First-principles data

## hexagonal Na$_{8}$Li$_{3}$InPb$_{4}$ (space group #187)
PET-MAD-S 1.6 (machine-learned potential) results
isotropic shear modulus μ (Hill approximation): 6.68 GPa
aggregate Young's modulus Y (VRH): 17.88 GPa
elastic stiffness coefficient c$_{11}$: 27.75 GPa
elastic stiffness coefficient c$_{12}$: 21.00 GPa
elastic stiffness coefficient c$_{13}$: 9.19 GPa
elastic stiffness coefficient c$_{33}$: 33.15 GPa

## monoclinic IrCoGeSi (space group #4), (001)-plane biaxial strain: +3%
DFT (PBE) results
ΔE vs. the undeformed cell: 15.44 meV/atom
avg. in-plane stress (+ = tension): 5.496 GPa

## tetragonal Pb$_{2}$MoWO$_{8}$ (space group #82), ε_[110] = -2%, uniaxial
DFT (PBE) results
average volume per atom: 15.7 Å3/atom

## cubic perovskite MgTiO$_{3}$, at 8 GPa
r2SCAN meta-GGA results
average volume per atom: 10.7 Å3/atom
observed: MgTiO3 (R-3) at ambient pressure: volume = 10.26 Å³/atom (diffraction)

## rhombohedral CSiGe$_{2}$ (space group #160)
r2SCAN+rVV10 results
electronic DOS in a window of about ±0.2 eV centered on the Fermi energy: 0.094 states/eV per atom

## Sr2TiNbO6 (space group P4/mmm)
MACE-MPA-0 (machine-learned potential) results
remark: without LO-TO splitting
maximum zone-center phonon frequency (no LO-TO splitting): 643 cm^-1

## tetragonal Ti$_{5}$CN$_{4}$ (space group #87)
MACE-MPA-0 (machine-learned potential) results
average volume per atom: 9.6 Å3/atom

## tetragonal BaMnPAs (space group #139), at 1 GPa
MACE-MPA-0 (machine-learned potential) results
average volume per atom: 21.6 Å3/atom

## rhombohedral TiMoC$_{2}$ (space group #166)
DFT (PBEsol) results
electronic DOS in a window of about ±0.2 eV centered on the Fermi energy: 0.327 states/eV per atom
mean Fermi speed: 5.354 10⁵ m/s

## rhombohedral TaV$_{3}$N$_{4}$ (space group #166)
r2SCAN+rVV10 results
average volume per atom: 9.2 Å3/atom

## monoclinic Mg$_{3}$CdZn$_{2}$O$_{6}$ (space group #8)
MACE-MPA-0 (machine-learned potential) results
remark: without LO-TO splitting
maximum zone-center phonon frequency (no LO-TO splitting): 573 cm^-1

## orthorhombic BAl$_{3}$As$_{4}$ (space group #38), under biaxial strain of +3% in the (100) plane, other dimensions fixed
DFT (PBEsol) results
ΔE vs. the undeformed cell: 22.02 meV/atom
avg. in-plane stress (+ = tension): 5.386 GPa

## orthorhombic RbNaGeAs$_{2}$ (space group #46)
PET-OMat-S (machine-learned potential) results
lowest zone-centre optic mode frequency (negative when imaginary): 11.84 cm^-1

## tetragonal KScSn$_{2}$O$_{6}$ (space group #123)
DFT (PBE) results
calculated energy gap: 1.22 eV

## CsLiTa2O6 (space group Amm2)
r2SCAN meta-GGA results
calculated energy gap: 3.16 eV

## Pb3HgMgTe5 (space group R3m), +0.8% uniaxial strain along [0001]
PET-OMat-S (machine-learned potential) results
ΔE vs. the undeformed cell: 0.210 meV/atom
uniaxial tensile stress (negative in compression): 0.268 GPa

## GeF2 (space group Pnma), +1.5% uniaxial strain along [010]
vdW-DF results
remark: doubtful
hole eff. mass (directional harmonic avg.): 6.022 m0

## KLaZr2O6 (space group I-42m)
HSE06@PBE results
calculated direct band gap: 5.645 eV

## Ti2W2Cu (space group Cm)
EAM (force field) results
remark: doubtful: it relaxed to a cell whose proportions differ from the given one's by over 8%
average volume per atom: 15.9 Å3/atom

## tetragonal Pb$_{2}$TiZrO$_{6}$ (space group #123), at 4.5 GPa
DFT (PBEsol) results
hole eff. mass (directional harmonic avg.): 0.422 m0

## monoclinic PtPdNi$_{2}$ (space group #8), spins antiparallel between neighbouring (100) planes
DFT-LDA results
average volume per atom: 12.3 Å3/atom

## monoclinic ZrTiV$_{2}$N$_{4}$ (space group #10), (001)-plane biaxial strain: -2.4%
MACE-MPA-0 (machine-learned potential) results
ΔE vs. the undeformed cell: 12.95 meV/atom
avg. in-plane stress (+ = tension): -9.178 GPa

## monoclinic TaNbO$_{5}$ (space group #10)
DFT (PBEsol) results
unit-cell edge length a: 3.911 angstrom
lattice constant b: 3.830 angstrom
lattice parameter c: 12.93 angstrom
crystallographic density D$_{x}$: 6.069 g cm⁻³
⟨d$_{NN}$⟩: 1.879 angstrom
conventional unit-cell parameter β: 90.52 °

## AgNiAsCl (space group R3m)
DFT (PBE) results
enthalpy of formation: -0.15 eV atom⁻¹